Calculated properties

At the AM05 level, CuO in P4_2/mmc, No. 131 (+2% strain applied along the [110] axis) shows a cell volume per atom of 10.8 Å³/atom. Measurements on unstrained CuO (C2/c) find a volume of 9.85 Å³/atom (diffraction).

According to PBEsol, ordered FeSe0.5Te0.5 in Pmmn, No. 59 (-1.6% strain applied along the [001] axis) has a cell volume per atom of 15.8 Å³/atom.

At the PBEsol level, In4N2PSb in Cm shows a cell volume per atom of 21.8 Å³/atom.

At the WC level, ordered Si0.5Ge0.5 in I-4m2, No. 119 (+3% strain applied along the [110] axis) shows a cell volume per atom of 21.7 Å³/atom.

According to PET-OMat-S (machine-learned potential), BeSc2P2S in P-6m2 has a cell volume per atom of 21.3 Å³/atom.

At the PBE level, Sc2Sn2O7 in Fd-3m shows a cell volume per atom of 12.1 Å³/atom.

At the Stillinger-Weber (force field) level, ordered Cd0.5Zn0.5Se in R3m, No. 160 shows a cell volume per atom of 25.1 Å³/atom.

At the EAM (force field) level, AgAl3 in C2/m, No. 12 ((001) in-plane biaxial strain of -1.6%) shows a cell volume per atom of 16.5 Å³/atom.

According to PBE+D3, S2Sb2Te in I4/mmm, No. 139 has a cell volume per atom of 26.0 Å³/atom.

At the PET-OMat-S (machine-learned potential) level, CsGeI6Rb in F-43m, No. 216 shows a cell volume per atom of 44.7 Å³/atom.

According to SevenNet-l3i5 (machine-learned potential), ordered Ba0.5Sr0.5TiO3 in Amm2, No. 38 has a cell volume per atom of 12.9 Å³/atom.

According to GFN1-xTB (tight binding), Al4SbAs3 in P-43m (+2.25% biaxial strain in the (001) plane) has a cell volume per atom of 22.9 Å³/atom.